[r2SCAN] Ta2NiAl3 (R-3m): bulk modulus B0 = 184 GPa
[phonons alone in r2SCAN, at 300 K] Ga2 Y1 (P6/mmm, #191), spin-orbit: if heavy: resistivity due to phonon scattering at 300 K, calculated with the r2SCAN functional and any correction for spin-orbit interaction = 27.73 μΩ·cm, electronic mean free path ℓ at T = 300 K from r²SCAN, with any spin–orbit coupling correction included = 6.1 nm
[r2SCAN] ordered Rb0.5K0.5CaWReO8 (P2, #3): formation energy from the elements = -2.44 eV per atom
[PBEsol] Be2 Fe2 Ga1 Ni1 (P4/mmm, #123): electrical resistivity due to phonon scattering at 300 K along the least resistive direction = 28.89 μΩ·cm, magnitude of the mean spin polarization P of the phonon-limited conductivity = 0.00 %, phonon-limited current spin polarization P, maximized over direction = 0.00 %
[r2SCAN+rVV10] TbTe (Fm-3m): volume per atom = 28.9 Å³/atom; vs experiment: volume 28.89 Å³/atom (diffraction)
[AMSET without the carriers' screening of phonons (r2SCAN's bands fitted to HSE06's, with spin-orbit coupling)] BaTe3 (P-421m), temperature: 600, bands: hse06, carriers: holes, doping: 19: μh (AMSET, 600 K) = 4 cm²/(V s), AMSET hole mobility along the second-best axis at 600 K = 4 cm²/(V s), relative contribution of polar optical phonons to hole scattering in the pure crystal at 600 K = 92 %, polar optical phonon scattering rate of holes in the pure crystal at 600 K = 275.9 per ps, AMSET carrier mobility at a p-type doping level of 10¹⁹ cm⁻³ and T = 600 K = 4 cm²/(V s), hole conductivity σp from AMSET (10¹⁹ holes/cm³, 600 K) = 6 S/cm
[r2SCAN+rVV10] GaSe (gallium selenide) (C2/m, #12): formation energy from the elements = -0.66 eV per atom; vs experiment: GaSe (phase not stated): formation enthalpy -145 kJ/mol (single crystal, 298.15 K, combustion and synthesis calorimetry)
[r2SCAN+rVV10] MgHg2CdTe4 (I-42m): lattice thermal conductivity along the a axis at 300 K from the Boltzmann transport equation with r2SCAN = 0.74 W/(m·K), κph(300 K) parallel to b from the Peierls–Boltzmann equation at the r²SCAN level = 0.74 W/(m·K), κL along c at 300 K (r2SCAN-BTE) = 0.52 W/(m·K), thermal-conductivity-weighted median phonon mean free path at 300 K from r2SCAN BTE calculations = 9.4 nm, κL (avg., isotopically pure, 300 K, r2SCAN-BTE) = 0.67 W/(m·K), r2SCAN BTE 4ph share of heat-carrying phonon scattering at T = 300 K = 38.3 %
[r2SCAN+rVV10] B4 W1 Y1 (Cmmm, #65): rigidity modulus = 206 GPa, Young's modulus = 477 GPa
[r2SCAN] Sb3 Se6 Y1 (P21/c, #14): rigidity modulus = 7 GPa, Young's modulus = 18 GPa
[r2SCAN] stannite copper cadmium germanium selenide: highest principal lattice thermal conductivity (LTC) at 300 K from an r2SCAN phonon BTE calculation = 4.32 W/(m·K)
[r2SCAN+U] Ba1 Cu6 O4 (I4122, #98): theoretical density = 5.64 g/cm³, energy above the convex hull of competing phases = 36 meV per atom
[r2SCAN] Gd2O3 (Ia-3): volume per atom = 15.8 Å³/atom; vs experiment: volume 15.70 Å³/atom (diffraction)
[r2SCAN+rVV10] As2 S2 Te1 (P21/c, #14): volume per atom = 25.9 Å³/atom
[r2SCAN] MgHf3N4 (P63/mmc): volume per atom = 11.4 Å³/atom
[r2SCAN] Sr2TiTaO6 (I4/m): bulk modulus B0 = 176 GPa
[r2SCAN] D022 tantalum trialuminide(110) surface: surface energy = 2.02 J m⁻²
[r2SCAN] orthorhombic yttrium nickelate: theoretical density = 6.19 g/cm³, energy above the convex hull of competing phases = -50 meV per atom, cohesive energy (E_coh) = 5.98 eV per atom, DOS(EF) = 0.11 per eV per atom
[phonons at Γ and the response to a field (r2SCAN+rVV10)] Ge1 Pb1 Sn1 Te3 (Cm, #8), temperature: 600, bands: hse06, carriers: holes, doping: 19: total (electronic + ionic) dielectric constant passed to AMSET = 135.6, effective polar optical phonon energy = 16 meV
[r2SCAN+rVV10] Be3N2 (beryllium nitride) (P63/mmc, #194): formation energy from the elements = -1.23 eV per atom; vs experiment: formation enthalpy -1.184 eV/atom (hexagonal, 298.15 K)
[r2SCAN+rVV10] InI (Fm-3m): theoretical density = 4.93 g/cm³, energy above the convex hull of competing phases = 62 meV per atom, cohesive energy (E_coh) = 2.51 eV per atom; vs experiment: InI (Cmcm): cohesive energy 2.35 eV per atom; InI (phase not stated): density 5.32 g/cm³ (orthorhombic)
[r2SCAN+rVV10] K3C4S (P3m1): rigidity modulus = 26 GPa, Young's modulus = 64 GPa
[Meep, on r2SCAN with the gap of HSE06] KTi2SbO6 (P-3): ER of the wire-grid polarizer (WGP) at 193 nm = 35.9 dB, WGP transmittance at 193 nm = 28 %
[Boltzmann equation in the hybrid HSE06] ZnSc2S4 (Fd-3m), temperature: 300: Tr(κph)/3 at 300 K at the HSE06 level = 9 W/(m·K), lattice contribution to the thermal conductivity at 300 K, minimized over direction (Boltzmann equation, HSE06 hybrid functional) = 9.04 W/(m·K), ratio of largest to smallest principal lattice thermal conductivity at 300 K from the phonon Boltzmann equation at the HSE06 level = 1.00, phonon ⟨Γ/ω⟩ at 300 K (HSE06, BTE) = 1.52 %, fractional contribution of the wave-like channel to κph at T = 300 K (BTE, HSE06 force constants) = 3.73 %